Cd2Zn3Te5 [R3m] was studied in Stillinger-Weber (force field), where its lowest zone-centre optic mode frequency (negative when imaginary) equals 28.63 cm-1.
Experimentally, RuTe2 (Pa-3) has a band gap of 0.39 eV (single crystal, optical absorption). ruthenium ditelluride [Pa-3] was studied in HSE03, where its calculated E_gap equals 0.6 eV.
Within PBEsol, barium calcium tungstate [I4/m] (biaxially strained by +1.2% in the (110) plane) is found to have a static k value of 28.
PbHg4S5 [Imm2] was studied in PBE+D3, where its hole eff. mass (directional harmonic avg.) equals 1.695 m_e.
Within HSE06@PBE, MgCdSn2O6 [R3] (biaxially strained by +3% in the (0001) plane) is found to have a calculated E_gap of 2.7 eV.
Within PET-OMat-S (machine-learned potential), GaAl4As5 [R3m] (+2.4% [0001] uniaxial strain) is found to have a volume of 24 Å³/atom.
Within PBE, BaSrCd4As4 [P-3m1] is found to have a volume of 27 Å³/atom.
RuCo [Cmmm] was studied in PBE, where its average DOS within approximately ±0.2 eV of the Fermi level equals 1.569 states/eV per atom, its average Fermi velocity equals 3.403 10⁵ m/s, its spin polarisation of the electronic states near the Fermi level equals -17.33 % and its largest local magnetic moment (spin contribution) equals 1.753 Bohr magnetons.
Ga2Al3P3As2 [R3m] (+1.5% [0001] uniaxial strain) was studied in MACE-MPA-0 (machine-learned potential), where its strain energy equals 2.028 meV/atom and its uniaxial stress (+ tensile, − compressive) equals 1.992 GPa.
Pb2NI [R-3m] was studied in SevenNet-0 (machine-learned potential), where its B_0 equals 48 GPa.
Within PBEsol, PtSn4 [Ccce] (+1.5% biaxial strain in the (001) plane) is found to have an average DOS within approximately ±0.2 eV of the Fermi level of 0.392 states/eV per atom, a strain energy of 3.709 meV/atom and an average in-plane stress (tensile positive) of 1.606 GPa.
MnZnO2 [Cm] was studied in PBEsol, where its largest local magnetic moment (spin contribution) equals 4.135 Bohr magnetons.
InGa2AlO6 [Cm] was studied in PBEsol, where its hole eff. mass (directional harmonic avg.) equals 2.733 m_e, its VRH shear modulus G equals 65.28 GPa, its E_Hill equals 172.0 GPa, its Voigt-Reuss-Hill Poisson ratio ν_VRH equals 0.317 and its polycrystalline longitudinal sound velocity equals 6.564 km/s.
Within PBEsol, SnSi2O6 [C2] (+3% strain along the [100] axis, no transverse cell relaxation) is found to have a lowest zone-centre optic mode frequency (negative when imaginary) of 100.3 cm-1.
YScGaN3 [P3m1] (+2% [11-20] uniaxial strain) was studied in PBEsol, where its a equals 3.223 Å, its lattice constant c equals 7.686 Å, its theoretical density equals 5.812 g/cm^3, its average nearest-neighbour interatomic distance equals 2.181 Å, its shortest bond length from Ga to its first coordination sphere equals 2.098 Å and its distance from Ga to its farthest first-shell neighbor equals 2.300 Å.
GaAlNAs [P3m1] was studied in PBEsol, where its formation enthalpy equals -0.4 eV atom⁻¹.
Within revTPSS, KSn4P3O12 [R3c] (-1.2% biaxial strain in the (0001) plane) is found to have a hole eff. mass (directional harmonic avg.) of 2.166 m_e.
Within PBEsol, hafnon (hafnium silicate) is found to have a hole eff. mass (directional harmonic avg.) of 2.336 m_e.
Cs2NaAlF6 [Fm-3m] (at the lattice parameters of Cs2NaFeF6) was studied in AM05 (remark: doubtful), where its hole eff. mass (directional harmonic avg.) equals 3.800 m_e.
La6ZnInC2 [P4/mmm] was studied in PBEsol, where its theoretical density equals 6.354 g/cm^3, its average nearest-neighbour interatomic distance equals 2.778 Å, its a equals 5.144 Å, its lattice constant c equals 10.25 Å and its average distance from the Zn site to its 12 nearest neighbors equals 3.617 Å.
Within PBE, CoRu3Si4 [Pm] is found to have an average DOS within approximately ±0.2 eV of the Fermi level of 0.622 states/eV per atom, a spin polarisation of the electronic states near the Fermi level of -3.38 % and a largest local magnetic moment (spin contribution) of 0.490 Bohr magnetons.
Within r2SCAN+rVV10, W2MoN3 [P3m1] (biaxially strained by -1% in the (0001) plane) is found to have an average DOS within approximately ±0.4 eV of the Fermi level of 0.650 states/eV per atom.
In the lab, HfO2 (P21/c) shows a volume of 11.53 Å³/atom (diffraction). Within PET-OMat-S (machine-learned potential), rutile hafnium oxide is found to have a volume of 13 Å³/atom.
Within BKS (force field), stishovite (silica) (+1.5% [110] uniaxial strain) is found to have a strain energy of 3.202 meV/atom and a uniaxial stress (+ tensile, − compressive) of 8.789 GPa.